Computed values

Task: estimate the PET-OMat-S (machine-learned potential) result for a neutral missing chlorine atom (2-fold site) in Cs₂AgCl₇ (C2/m, #12) (30-atom supercell, elemental reference states).
Answer: E_f 1.1 eV

Task: estimate the PBEsol result for a (001)-oriented Pd₈AuIn₂ surface (Immm, #71) (film 18.0 angstroms in thickness).
Answer: E_vac − EF 4.8 eV

Q: What does PET-MAD-S 1.6+D3(BJ) (machine-learned potential) give for ordered Cd₀.₅Zn₀.₅SiAs₂ (I4̄, #82)?
A: The C44 is 51.92 GPa, the Poisson's ratio (Voigt–Reuss–Hill average) is 0.263, the vL (polycrystal) is 4.964 km s⁻¹, the isotropic aggregate VS is 2.816 km s⁻¹ and the ΘD (elastic) is 331.0 K.

Q: What does AM05 give for BaPbHfZrO₆ (Cm, #8) (remark: doubtful: it includes the strain energy of another functional's geometry)?
A: The alloy formation enthalpy from the Imm2 parent compounds BaPbHf₂O₆ and BaPbZr₂O₆ is 0.112 meV/atom.

Task: estimate the WC result for a neutral Cu interstitial in CuGa5 (I4/mcm) (24-atom cell, Cu-rich) (remark: doubtful: it includes the strain energy of another functional's geometry).
Answer: E_f 0.6 eV

Q: What does PBEsol give for a (100)-oriented KNaCdSnS₄ surface (I4̄, #82) (film 17.4 angstroms in thickness)?
A: The E_vac − E_CBM is 4.2 eV.

Task: estimate the MS-PBEl result for Mg₁₁MnB₄N₁₂ (I4/mmm, #139) (pair in the middle configuration) (remark: doubtful: it includes the strain energy of another functional's geometry).
Answer: defect pairing energy (negative when pairing is favourable) 0.145 eV

Q: What does r2SCAN give for InGa5P3As3 (Pmm2)?
A: The lattice parameter a is 3.982 angstrom, the b-axis lattice constant is 11.95 angstrom and the unit cell dimension c is 5.638 angstrom.

Task: estimate the BLYP result for a germanium-for-iridium substitution in B2 IrAl (substituted fraction x = 1/16).
Answer: near-Fermi-level density of states (DOS, window half-width ≈ 0.4 eV) 0.269 states/eV per atom

Task: estimate the PBEsol result for an indium-for-gallium substitution in Zr₄GaSi (I422, #97) (substituted fraction x = 1/4).
Answer: near-Fermi-level density of states (DOS, window half-width ≈ 0.4 eV) 0.830 states/eV per atom

Q: What does r2SCAN give for Sr₂Pd₅AuGa₂ (P4mm, #99)?
A: The reflectivity R(λ = 589 nm) is 61.91 %, the index of refraction at 589 nm is 2.187, the optical constant k at λ = 589 nm is 3.579, the index of refraction at 193 nm is 1.078 and the optical constant k at λ = 193 nm is 1.139.

Q: What does LDA give for a slab model of the (101) surface of Fe₂Co₂Pd (slab thickness of about 11 Å, indexed in the ordered cell, Co atoms nearest the surface replaced with Pt)?
A: The largest single-site spin moment (m_max) is 3.032 μ_B.

Task: estimate the MS1 result for a nanosheet of AsP (P2₁/m, #11) (4-layer slab).
Answer: theoretical E_gap 0.7 eV
As measured, bulk AsP (alloy, Cmce) has a band gap of 0.23 eV (FTIR absorption).

Task: estimate the PBEsol result for the (110) surface of TiSnS2Se2 (Imm2) (5.1 Å film).
Answer: theoretical E_gap 0.0 eV

Task: estimate the r2SCAN result for a (101̄1)-oriented V₄Cr₂Mn₃ surface (P3̄m1, #164) (film 12.6 angstroms in thickness).
Answer: ⟨dNN⟩ 2.359 angstrom, film thickness (nucleus to nucleus) 11.76 angstrom and minimum distance between any two atoms 2.207 angstrom

Q: What does r2SCAN give for a niobium-for-molybdenum substitution in Mo₂RhCo (P4/mmm, #123) (substituted fraction x = 1/16)?
A: The substitution energy E_sub is -0.4 eV.

Q: What does PET-OMat-S (machine-learned potential) give for neutral platinum on the tin site in ordered PtGe₀.₅Sn₀.₅ (Pmmn, #59) (32-atom supercell, elemental reference states)?
A: The E_f is 1.4 eV.

Task: estimate the r2SCAN+D3(BJ) result for the (100) surface of ScHfIr2 (I4/mmm) (6.6 Å film) (remark: doubtful: it includes the strain energy of another functional's geometry).
Answer: surface energy per unit area 2.4 J/m^2

Q: What does MACE-MPA-0 (machine-learned potential) give for ordered Zn₀.₆Hg₀.₄Se₀.₄Te₀.₆ (Imm2, #44)?
A: The formation energy per atom is -0.4 eV atom⁻¹.

Q: What does PBEsol give for Cu₂CrSiSe₄ (Fmm2, #42)?
A: The volume is 21 Å³ per atom.

Task: estimate the PET-MAD-S 1.6 (machine-learned potential) result for Zr3SeS (Cmcm).
Answer: volume 21 Å³ per atom

Task: estimate the r2SCAN result for a (110)-oriented AgAuPdSn surface (F4̄3m, #216) (film 4.6 angstroms in thickness).
Answer: ⟨dNN⟩ 2.763 angstrom, film thickness (nucleus to nucleus) 2.802 angstrom and minimum distance between any two atoms 2.738 angstrom

Q: What does PET-OMAD-S (machine-learned potential) give for a (112̄0)-oriented Pd₂AuSi₄ surface (R3̄m, #166) (film 9.7 angstroms in thickness)?
A: The surface energy per unit area is 1.0 J/m^2.

Q: What does PET-OMat-S (machine-learned potential) give for MgScNiCu (F-43m)?
A: The volume is 16 Å³ per atom.

Task: estimate the HSE06 result for K₂TlPO₄ (Imm2, #44).
Answer: volume 18 Å³ per atom

Task: estimate the r2SCAN result for neutral silicon on the gold site in V₆AuSi (Pm3̄, #200) (simulation box of 32 atoms).
Answer: near-Fermi-level density of states (DOS, window half-width ≈ 0.4 eV) 1.063 states/eV per atom, spin polarization near the Fermi level -0.08 %, total spin moment ms of the cell 8.169 μ_B and largest single-site spin moment (m_max) 0.417 μ_B

Q: What does r2SCAN+rVV10 give for a neutral missing nickel atom in YNiB₄ (I4/mmm, #139) (24-atom supercell, elemental reference states)?
A: The E_f is 2.8 eV.

Task: estimate the HISS result for a (112̄0)-oriented NiAs-type CoSb surface (film 5.7 angstroms in thickness).
Answer: near-Fermi-level density of states (DOS, window half-width ≈ 0.4 eV) 0.319 states/eV per atom, spin polarization near the Fermi level 14.21 % and largest single-site spin moment (m_max) 1.827 μ_B

Task: estimate the HSE06 result for a neutral missing chromium atom in CrNi₂ (I4/mmm, #139) (supercell of 27 atoms, under nickel-rich conditions) (remark: doubtful: it includes the strain energy of another functional's geometry).
Answer: E_f 2.4 eV

Task: estimate the LDA result for ordered Sn₀.₇₅Ge₀.₂₅O (P1, #1) (remark: doubtful: it includes the strain energy of another functional's geometry).
Answer: formation energy per atom -1.4 eV atom⁻¹

Task: estimate the PBEsol result for SnPbSeTe (C2, #5).
Answer: formation energy per atom -0.4 eV atom⁻¹

Q: What does vdW-DF2 give for Hf₅TiN₆ (R32, #155)?
A: The near-Fermi-level density of states (DOS, window half-width ≈ 0.4 eV) is 0.294 states/eV per atom.